Calculated properties

## B1 CrN
PET-OMat-S (machine-learned potential) results
remark: not the ground state
shear modulus (Hill average): 136.0 GPa
Young's modulus (Hill average): 332.8 GPa
elastic constant C11: 452.8 GPa
elastic constant C12: 74.24 GPa
elastic constant C44: 108.8 GPa
Poisson's ratio (Hill average): 0.223
experiment: Young's modulus 400 GPa (298 K); CrN (Fm-3m): C11 540 GPa (film, X-ray diffraction strain analysis of a polycrystalline coating), Poisson's ratio 0.22 (film)

## InGaS2 in P-6m2, +3% biaxial strain in the (0001) plane
optB88-vdW results
remark: without LO-TO splitting
top optical phonon: 308 cm⁻¹

## Mg4Se3Te in Cm, -1.5% biaxial strain in the (001) plane
DFT-PBEsol results
lattice constant a: 15.50 Å
lattice constant b: 4.244 Å
lattice constant c: 7.511 Å
density: 3.493 g/cm³
mean distance to the nearest neighbour: 2.585 Å
shortest distance from Mg to its first shell of neighbours: 2.552 Å

## MnCl2 in P-3m1, cell parameters taken from TiCl2
HSEsol results
net moment: 1.7 μB per atom

## TaSi3C4 in P3m1, uniaxial [11-20] strain of +0.8%
DFT-PBEsol results
density of states within about 0.4 eV of the Fermi level: 0.156 states/eV per atom
energy relative to the unstrained cell: 0.728 meV/atom
uniaxial stress, positive in tension: 2.993 GPa

## cubic perovskite CaMoO3 in Pm-3m
DFT-PBE results
volume: 12 Å³ per atom
experiment: CaMoO3 (Pnma): volume 11.84 Å³/atom (diffraction)

## ordered W0.375Mo0.625N in P-3m1, at p = 3 GPa
DFT (r2SCAN) results
density of states within about 0.4 eV of the Fermi level: 0.351 states/eV per atom

## MoHfO5 in Pmn21, at p = 4 GPa
DFT-PBE results
remark: doubtful
hole mass (harmonic mean over directions): 3.457 m_e

## Co3PtGe2Si2 in Pm, at p = 3 GPa
DFT (r2SCAN) results
longest distance from Pt to its first shell of neighbours: 2.898 Å
change in volume: -1.558 %

## TaY3O7 in Cmcm
DFT-PBE results
calculated band gap: 3.5 eV

## Sn2LaNaO6 in I-42m
RPBE results
remark: doubtful: it includes the strain energy of another functional's geometry
energy of formation: -1.9 eV per atom

## Rb4HCl3 in P4/mmm
DFT-PBEsol results
hole mass (harmonic mean over directions): 1.828 m_e
shear modulus (Hill average): 8.46 GPa
Young's modulus (Hill average): 21.55 GPa
elastic constant C11: 26.66 GPa
elastic constant C12: 16.13 GPa